First-principles data

Compound  Space group  Case  Functional  Remark  Mean atomic volume [Å3/atom]  expt.
VRuN  P4/nmm  -  PET-OMAD-S (machine-learned potential)  -  10  -
Cu3Sn  Pm-3m  -  PET-OMAD-S (machine-learned potential)  -  14  Cu3Sn (Cmcm): volume 14.29 Å³/atom (293 K, diffraction)
NbTaW2  Cmm2  -  r2SCAN  -  17  -
rock-salt cadmium telluride  Fm-3m  -  PBEsol  doubtful  27  CdTe (F-43m): volume 34.01 Å³/atom (diffraction)
Sn3Ge5  P-43m  -  PET-OMAD-S (machine-learned potential)  -  27  -
rock-salt niobium monocarbide  -  at 3 GPa  PBEsol  -  11  NbC (Fm-3m) at ambient pressure: volume 11.16 Å³/atom (diffraction)
diyttrium carbide (Y2C)  R-3m  +3% uniaxial strain along [0001]  PET-OMat-S (machine-learned potential)  -  23  unstrained Y2C (R-3m): volume 22.71 Å³/atom (diffraction)
YAlGe  I41md  -  PBE  -  21  YAlGe (Cmcm): volume 20.31 Å³/atom (diffraction)